Computed values

Within r2SCAN, Cl substituting for Se in CuGa2AsSe2 in I-4m2 (1 in 10) is found to have an a of 3.999 Å, a unit-cell parameter c of 16.90 Å, a mean dopant-site bond length (CN = 4) of 2.692 Å and a lattice volume change on a per-atom basis of 1.719 %. Within PBEsol, a thin film exposing the (110) face of CaPtZn3 (t_film ≈ 10 Å, surface ∥ parent {112}_tet) is found to have an a of 5.701 Å, a lattice parameter b of 6.235 Å, a nearest-neighbor distance averaged over all atoms of 2.570 Å and a z_max − z_min of the atomic positions of 8.207 Å. Zr2ZnGa in Fmmm, no. 69 was studied in PBEsol (remark: doubtful: the k-mesh, or the interpolation on it, may be too coarse), where its a equals 6.021 Å and its lattice parameter b equals 6.132 Å. An iron atom occupying a titanium lattice site in SrTiSi2O7 in Cmcm, no. 63 (1 out of 4) was studied in HSE06, where its a equals 5.348 Å, its lattice parameter b equals 14.63 Å, its unit-cell parameter c equals 7.074 Å, its average distance from the dopant site to its nearest neighbor equals 1.606 Å and its lattice volume change on a per-atom basis equals 0.242 %. Within PBEsol, LiCN in Pnma, no. 62 is found to have an a of 8.674 Å, a lattice parameter b of 3.656 Å, a unit-cell parameter c of 6.581 Å, a density of 1.049 g/cc, a nearest-neighbor distance averaged over all atoms of 1.466 Å and a mean separation ⟨d⟩ between lithium and its 4 closest neighbors of 2.108 Å. Experimentally, LiCN (Pnma) has a = 8.73, b = 3.73, c = 6.52 Å (diffraction, on the paper's own axes) and a density of 1.0755 g/cm³ (orthorhombic). Within PBEsol, CsC in P31m is found to have an a of 8.458 Å and a unit-cell parameter c of 5.888 Å. Within r2SCAN, a cobalt atom occupying a magnesium lattice site in MgO (1 out of 27) is found to have an a of 4.205 Å, a mean dopant-site bond length (CN = 6) of 2.124 Å and a lattice volume change on a per-atom basis of 0.049 %. A copper atom occupying a cadmium lattice site (site 2 of 2) in Ba2Cd2As3 in C2/m, no. 12 (1 out of 12) was studied in r2SCAN, where its a equals 17.39 Å, its lattice parameter b equals 4.524 Å, its unit-cell parameter c equals 12.93 Å and its lattice volume change on a per-atom basis equals -0.542 %. Mg2In5Bi in Pbam, no. 55 was studied in r2SCAN, where its a equals 6.973 Å, its lattice parameter b equals 13.04 Å and its unit-cell parameter c equals 4.475 Å. Within r2SCAN, a silicon atom occupying a nitrogen lattice site (site 2 of 6) in In2GaAl3N6 in Pm, no. 6 (8.33% Si doping) is found to have an a of 4.693 Å, a lattice parameter b of 3.225 Å, a unit-cell parameter c of 10.18 Å, a mean dopant-site bond length (CN = 4) of 2.409 Å and a lattice volume change on a per-atom basis of 5.919 %. Within r²SCAN+rVV10, Mg substituting for Ge in GeBi2Te4 in R-3m (1 in 4) is found to have an a of 4.340 Å, a unit-cell parameter c of 41.97 Å, a mean dopant-site bond length (CN = 6) of 2.981 Å and a lattice volume change on a per-atom basis of -0.011 %. ordered Rb0.5Li0.5Br in Immm, no. 71 was studied in PBEsol, where its a equals 4.266 Å, its lattice parameter b equals 7.441 Å, its unit-cell parameter c equals 15.43 Å, its density equals 3.421 g/cc, its nearest-neighbor distance averaged over all atoms equals 2.734 Å and its mean separation ⟨d⟩ between rubidium and its 16 closest neighbors equals 3.901 Å. Ba3PtPd4Au4 in P2, no. 3 was studied in r2SCAN (remark: doubtful: the k-mesh, or the interpolation on it, may be too coarse), where its a equals 9.791 Å and its unit-cell parameter c equals 9.870 Å. A hydrogen atom occupying an oxygen lattice site (site 1 of 2) in MgMn2SnO6 in R3, no. 146 (1 out of 24) was studied in HSE06, where its a equals 5.173 Å, its unit-cell parameter c equals 14.08 Å, its mean dopant-site bond length (CN = 4) equals 2.181 Å and its lattice volume change on a per-atom basis equals 0.567 %. Within r2SCAN, MgMnO2 in P21/m, no. 11 is found to have an a of 7.428 Å, a lattice parameter b of 3.053 Å and a unit-cell parameter c of 7.517 Å. Li2AgTlCl6 in R3, no. 146 was studied in HSE06, where its a equals 6.593 Å and its unit-cell parameter c equals 18.04 Å. Within r²SCAN+D3(BJ), a tantalum atom occupying a hafnium lattice site (site 4 of 4) in ordered HfS1.5Se0.5 in P3m1, no. 156 (1 out of 12) is found to have an a of 3.635 Å, a unit-cell parameter c of 23.86 Å, a mean dopant-site bond length (CN = 6) of 2.543 Å and a lattice volume change on a per-atom basis of -1.304 %. Within r2SCAN, an oxygen atom occupying a chlorine lattice site in Ba2NCl in R-3m, no. 166 (25% O doping) is found to have an a of 4.109 Å, a unit-cell parameter c of 22.06 Å, a mean dopant-site bond length (CN = 6) of 3.112 Å and a lattice volume change on a per-atom basis of -1.792 %. Within PBEsol, a cobalt atom occupying a nickel lattice site (site 2 of 2) in MgNi4O8 in R-3m, no. 166 (1 out of 8) is found to have an a of 5.614 Å, a unit-cell parameter c of 14.52 Å, a mean dopant-site bond length (CN = 6) of 1.908 Å and a lattice volume change on a per-atom basis of -1.514 %. Within rev-vdW-DF2, Te substituting for I in La2GeI2 in R-3m (25% Te) is found to have an a of 4.424 Å, a unit-cell parameter c of 32.42 Å, a mean dopant-site bond length (CN = 3) of 3.134 Å and a lattice volume change on a per-atom basis of -1.193 %. A silicon atom occupying a nitrogen lattice site (site 5 of 8) in ordered In0.125Al0.875N in Pm, no. 6 (1 out of 16) was studied in r2SCAN, where its a equals 5.581 Å, its lattice parameter b equals 3.200 Å, its unit-cell parameter c equals 10.42 Å, its mean dopant-site bond length (CN = 4) equals 2.234 Å and its lattice volume change on a per-atom basis equals 5.761 %. Within r2SCAN, Ga substituting for Pt in LaPtCu4 in F-43m (1 in 4) is found to have an a of 7.179 Å, a mean dopant-site bond length (CN = 16) of 3.014 Å and a lattice volume change on a per-atom basis of 0.837 %. A lutetium atom occupying a bismuth lattice site in skippenite (Bi2Se2Te) in R-3m, no. 166 (25% Lu doping) was studied in HSE06+D3, where its a equals 4.195 Å, its unit-cell parameter c equals 30.12 Å, its mean dopant-site bond length (CN = 6) equals 2.935 Å and its lattice volume change on a per-atom basis equals -0.863 %. A manganese atom occupying a rhodium lattice site in MoIr2Rh in Cmcm, no. 63 (1 out of 8) was studied in r2SCAN, where its a equals 5.478 Å, its lattice parameter b equals 9.481 Å, its unit-cell parameter c equals 4.363 Å, its mean dopant-site bond length (CN = 12) equals 2.681 Å and its lattice volume change on a per-atom basis equals -0.616 %.